First-principles data

Task: estimate the MACE-MPA-0+D3(BJ) (machine-learned potential) result for Hg<sub>2</sub>BeTeSe<sub>2</sub> (Cmc2<sub>1</sub>).
Answer: volume 26.2 Å³/atom

Task: estimate the r2SCAN+rVV10 result for Ga<sub>3</sub>InPAs<sub>3</sub> (R3m) ([1-100] axis strained uniaxially by +3%).
Answer: energy relative to the unstrained cell 7.047 meV/atom and uniaxial stress, positive in tension 3.234 GPa

Q: What does PBEsol give for TaCo2In (Fm-3m)?
A: The bulk modulus is 204 GPa.

Q: What does HSE06 give for AlGa<sub>3</sub>AsSb<sub>3</sub> (Cm)?
A: The calculated band gap is 0.75 eV.

Q: What does HLE16 give for PbSi5 (C2/m) (+2.4% biaxial strain in the (001) plane, other dimensions held)?
A: The calculated band gap is 0.42 eV.

Task: estimate the rMS-RPBEl result for TiSi<sub>5</sub>Mo<sub>2</sub>Ru<sub>4</sub> (I4/mmm).
Answer: density of states within about 0.4 eV of the Fermi level 0.492 states/eV per atom

Task: estimate the r2SCAN result for rhombohedral SnCdO<sub>3</sub> ((10-10)-plane biaxial strain: -2.4%).
Answer: static permittivity 11.0

Q: What does PBEsol give for LaGe<sub>2</sub>TaO<sub>8</sub> (I-4m2) (remark: without LO-TO splitting)?
A: The top optical phonon is 863 cm-1.

Task: estimate the r2SCAN+D3(BJ)-ATM result for Ca<sub>2</sub>BrF<sub>3</sub> (Pn-3m) (remark: doubtful: the cell and its end members may not have kept one structure).
Answer: energy of mixing from CaF2 and CaBr2 in the Fm-3m structure 394.0 meV/atom

Q: What does r2SCAN+D3(BJ) give for As<sub>3</sub>PS<sub>6</sub> (Pm)?
A: The density is 3.393 g/cm³, the mean distance to the nearest neighbour is 2.244 Å, the lattice constant a is 6.916 Å, the lattice constant b is 3.484 Å, the lattice constant c is 9.404 Å and the β of the conventional cell is 104.6 °.

Task: estimate the mBEEF result for Sc<sub>2</sub>Te<sub>3</sub> (P-3m1) (remark: doubtful: it includes the strain energy of another functional's geometry).
Answer: energy of formation -1.30 eV/atom

Q: What does PET-MAD-S 1.6 (machine-learned potential) give for Rb3AgI2 (Immm)?
A: The bulk modulus is 9 GPa.

Q: What does r2SCAN give for AgCaSrAs (F-43m) (remark: without LO-TO splitting)?
A: The top optical phonon is 157 cm-1.

Q: What does DD-r2SCANH give for SnMgAs<sub>2</sub> (Pna2<sub>1</sub>) (lattice parameters set to MgGeAs<sub>2</sub> values)?
A: The calculated smallest direct gap is 2.140 eV.

Task: estimate the HSE06 result for InYOSe<sub>2</sub> (P4/nmm).
Answer: calculated band gap 1.65 eV

Task: estimate the r2SCAN+SOC result for Hg<sub>4</sub>SiGe<sub>3</sub>Te<sub>4</sub> (P3m1).
Answer: volume 27.6 Å³/atom

Q: What does HISS give for NiPdZn<sub>2</sub> (P4/mmm)?
A: The shear modulus (Hill average) is 74.90 GPa, the Young's modulus (Hill average) is 193.4 GPa, the elastic constant C11 is 239.4 GPa, the elastic constant C12 is 93.02 GPa, the elastic constant C13 is 127.8 GPa and the elastic constant C33 is 213.7 GPa.

Q: What does r2SCAN+D3(BJ) give for Ti3SO5 (P31m) (remark: doubtful)?
A: The hole mass (harmonic mean over directions) is 1.471 m_e.

Experiment gives HgTe (F-43m) a volume of 34.01 Å³/atom (diffraction).
Task: estimate the PBEsol+D3(BJ) result for HgTe (P4<sub>2</sub>/mnm).
Answer: volume 35.2 Å³/atom

Task: estimate the PBEsol result for Al<sub>4</sub>PAs<sub>2</sub>Sb (R3m) (at 1.5 GPa) (remark: without LO-TO splitting).
Answer: top optical phonon 431 cm-1

Q: What does r2SCAN give for Lu<sub>2</sub>Si<sub>2</sub>O<sub>7</sub> (Fd-3m)?
A: The energy of formation is -3.37 eV/atom.

Q: What does PBEsol give for SnIn<sub>7</sub>Ni<sub>4</sub> (P-43m)?
A: The shear modulus (Hill average) is 38.31 GPa, the Young's modulus (Hill average) is 101.1 GPa, the highest zone-centre vibration of the computed cell is 198.4 cm⁻¹, the Poisson's ratio (Hill average) is 0.319, the longitudinal speed of sound in a polycrystal is 4.162 km/s and the transverse speed of sound in a polycrystal is 2.145 km/s.

Q: What does r2SCAN give for ZnC<sub>4</sub>H<sub>4</sub>O<sub>4</sub> (C2)?
A: The energy of formation is -0.85 eV/atom.

Q: What does PBEsol give for AlPt<sub>5</sub>P (P4/mmm)?
A: The energy of formation is -0.65 eV/atom.